{"formula": "BeB2O4", "sg": "R-3", "xc": "r2SCAN meta-GGA", "mean atomic volume [Å3/atom]": 7.1}
{"formula": "monoclinic DyB3O6", "sg": "C2/c", "xc": "r2SCAN+rVV10", "heat of formation [eV/atom]": -2.98}
{"formula": "tetragonal BaLaMnH6", "sg": "P4/nmm", "xc": "DFT (PBE)", "calculated band-gap energy [eV]": 0.77}
{"formula": "orthorhombic Ti3B4", "sg": "Immm", "xc": "DFT (PBE)", "net magnetic moment μ [μ_B/atom]": 0.00}
{"formula": "rhombohedral Eu3(PO4)2", "sg": "R-3m", "xc": "r2SCAN meta-GGA", "calculated direct gap Eg^dir [eV]": 0.89}
{"formula": "tetragonal K2PdRhF6", "sg": "P4/m", "xc": "r2SCAN meta-GGA", "largest site-resolved magnetic moment [Bohr magnetons]": 1.01, "saturation magnetic polarisation Js [T]": 0.00, "absolute value of the spin polarization at EF [%]": 0.0, "ferromagnetic stabilization energy relative to the lowest competing magnetic order [meV per magnetic atom]": -62}
{"formula": "orthorhombic UTaB4", "sg": "Cmmm", "xc": "DFT (PBE)", "largest site-resolved magnetic moment [Bohr magnetons]": 1.09, "saturation magnetic polarisation Js [T]": 0.00, "absolute value of the spin polarization at EF [%]": 0.0, "ferromagnetic stabilization energy relative to the lowest competing magnetic order [meV per magnetic atom]": -11}
{"formula": "rutile MoO2", "sg": "P42/mnm", "xc": "r2SCAN+U+rVV10", "mean atomic volume [Å3/atom]": 11.5, "measured": "volume 11.02 Å³/atom (diffraction)"}
{"formula": "Fe5CoSn2", "sg": "Amm2", "xc": "DFT (PBE)", "heat of formation [eV/atom]": 0.06}
{"formula": "monoclinic CuAuCl4", "sg": "P2/c", "xc": "r2SCAN+D4", "density ρ [g cm⁻³]": 4.66, "decomposition energy (negative if stable) [meV per atom]": 34}
{"formula": "cubic V4Cr3Sn", "sg": "Im-3m", "xc": "DFT (PBE)", "bulk modulus B [GPa]": 198}
{"formula": "tetragonal KEuAu5Si3", "sg": "P4mm", "xc": "r2SCAN meta-GGA", "density ρ [g cm⁻³]": 10.23, "decomposition energy (negative if stable) [meV per atom]": 41, "E_coh [eV/atom]": 3.82, "DOS at EF [per eV per atom]": 0.37}
{"formula": "infinite-layer SrCuO2", "xc": "r2SCAN+rVV10", "density ρ [g cm⁻³]": 5.85, "decomposition energy (negative if stable) [meV per atom]": -5, "E_coh [eV/atom]": 4.93, "measured": "SrCuO2 (Cmcm): density 5.32 g/cm³ (single crystal, X-ray density)"}
{"formula": "tetragonal Gd2Pd2Tl", "sg": "P4/mbm", "xc": "r2SCAN meta-GGA", "density ρ [g cm⁻³]": 10.74, "decomposition energy (negative if stable) [meV per atom]": -33, "E_coh [eV/atom]": 4.45, "DOS at EF [per eV per atom]": 0.53}
{"formula": "trigonal SrCl2", "sg": "P-3m1", "xc": "vdW-DF3-opt2", "mean atomic volume [Å3/atom]": 31.0, "measured": "SrCl2 (Fm-3m): volume 28.23 Å³/atom (diffraction)"}
{"formula": "cubic InZrF6", "sg": "Fm-3m", "xc": "r2SCAN meta-GGA", "largest site-resolved magnetic moment [Bohr magnetons]": 0.23, "saturation magnetic polarisation Js [T]": 0.00, "ferromagnetic stabilization energy relative to the lowest competing magnetic order [meV per magnetic atom]": -23.9}
{"formula": "cubic Ti3CdH", "sg": "Pm-3m", "xc": "PBEsol+DMFT at 600 K with a fixed double counting", "magnetic-ion contribution to the states at the poorer edge of the DMFT gap (0 if there is no gap or a wide band sets it) [%]": 0.0}
{"formula": "Si2O3F2", "sg": "Fdd2", "xc": "DFT (PBE)", "heat of formation [eV/atom]": -2.92}
{"formula": "rhombohedral MgAl2O(BO3)2", "sg": "R-3", "xc": "HSE06 hybrid DFT", "calculated direct gap Eg^dir [eV]": 6.80, "density ρ [g cm⁻³]": 2.52, "decomposition energy (negative if stable) [meV per atom]": 21}
{"formula": "tetragonal NaV2F6", "sg": "P4/nbm", "xc": "r2SCAN+U", "calculated direct gap Eg^dir [eV]": 0.19}
{"formula": "monoclinic CsCr5Te8", "sg": "C2/m", "xc": "r2SCAN meta-GGA", "heat of formation [eV/atom]": -0.59}
{"formula": "orthorhombic Na2BaZnAs2", "sg": "Pmc2_1", "xc": "r2SCAN meta-GGA", "net magnetic moment μ [μ_B/atom]": 0.00}
{"formula": "triclinic Mn3Ga4Si3N10", "sg": "P1", "xc": "r2SCAN meta-GGA", "heat of formation [eV/atom]": -0.85}
{"formula": "tetragonal Pb2CrWO6", "sg": "I4mm", "case": "element: W", "xc": "PBEsol+U+V (U and V by linear response)", "highest PBEsol+U+V on-site magnetic moment [Bohr magnetons]": 2.42}
{"formula": "orthorhombic FeO", "sg": "Immm", "case": "start: HSE06", "xc": "G0W0@HSE06", "HSE06+G0W0 band gap [eV]": 2.12, "minimum spin-conserving direct band gap (HSE06+G0W0) [eV]": 2.67, "CBM exchange splitting (G0W0, HSE06 starting point) [eV]": 0.00, "valence band edge spin splitting (HSE06+G0W0) [eV]": 0.00}
{"formula": "monoclinic FeBr2", "sg": "C2/m", "xc": "r2SCAN+U", "density ρ [g cm⁻³]": 4.41, "decomposition energy (negative if stable) [meV per atom]": -191, "measured": "FeBr2 (P-3m1): density 4.6 g/cm³"}
{"formula": "cubic Cs2HgInBr6", "sg": "Fm-3m", "xc": "r2SCAN meta-GGA", "mean atomic volume [Å3/atom]": 35.8}
{"formula": "Mn3NiSb2", "sg": "P4/nmm", "xc": "r2SCAN meta-GGA", "remark": "the magnetic order is undecided", "net magnetic moment μ [μ_B/atom]": 0.62}
{"formula": "tetragonal GdPt4Cd2", "sg": "I4/mmm", "xc": "r2SCAN meta-GGA", "largest site-resolved magnetic moment [Bohr magnetons]": 7.02, "saturation magnetic polarisation Js [T]": 0.64, "absolute value of the spin polarization at EF [%]": 2, "ferromagnetic stabilization energy relative to the lowest competing magnetic order [meV per magnetic atom]": 3}
{"formula": "orthorhombic MgInPTe", "sg": "Pmn2_1", "xc": "HSEsol", "calculated band-gap energy [eV]": 1.96}
{"formula": "NaIrSe2", "sg": "Fd-3m", "xc": "r2SCAN meta-GGA", "mean atomic volume [Å3/atom]": 20.0}
{"formula": "Li6Sb4S9", "sg": "C2/m", "xc": "r2SCAN meta-GGA", "heat of formation [eV/atom]": -0.85}